Computed values

formula; space group; method; cell volume per atom [Å³ per atom]; experimental value
Tl5MnCl8; Cmmm; r2SCAN+U+rVV10; 34.8; -
SrAg4In2Al; R-3m, rhombohedral; DFT-r2SCAN; 22.3; -
ZrAs2O7 (zirconium pyroarsenate); P21/c, monoclinic; DFT-r2SCAN; 16.0; -
La2CuPdO6; P21/c, monoclinic; r2SCAN+U; 12.4; -
FrCdCl3; Pm-3m, cubic; r2SCAN+rVV10; 28.8; -
NaMnScTe3; Cmcm, orthorhombic; r2SCAN+rVV10; 28.3; -
KTaCl2F4; P42/mcm, tetragonal; DFT-r2SCAN; 21.6; -
C32H30N4O10; P-1, triclinic; r2SCAN+rVV10; 9.2; -
TaNbW14; Cmmm; DFT-r2SCAN; 16.1; -
ScRh4B4; P42/nmc, tetragonal; DFT-r2SCAN; 11.2; -
Au2AgSb; Pmmm, orthorhombic; DFT-r2SCAN; 20.6; -
HfPd2Au4; C2/m, monoclinic; DFT-r2SCAN; 17.0; -
Sr2FeSbO6; Fm-3m, cubic; r2SCAN+U; 12.5; -
C16H14BrNO2S2; P-1; r2SCAN+rVV10; 11.1; -
Cr2NiRh9; P4/mmm, tetragonal; DFT-r2SCAN; 13.4; -
KAg2CuTe2; C2/m, monoclinic; r2SCAN+rVV10; 25.5; -
Sr2Au3Ge5; Ibam, orthorhombic; DFT-r2SCAN; 21.6; -
NiSi3; P21/m, monoclinic; DFT-r2SCAN; 14.0; -
CsCuRhCl6; C2; r2SCAN+rVV10; 28.5; -
SrAg2MnCl6; R-3, rhombohedral; r2SCAN+U+rVV10; 25.6; -
rocksalt neodymium antimonide; -; r2SCAN+rVV10; 32.3; volume = 31.70 Å³/atom (diffraction)
Ba2Co(BO3)2; C2/m, monoclinic; r2SCAN+U; 13.4; -
Y2NiSi2; C2/m, monoclinic; DFT-r2SCAN; 18.9; -
K2PI5; I4mm, tetragonal; r2SCAN+rVV10; 41.7; -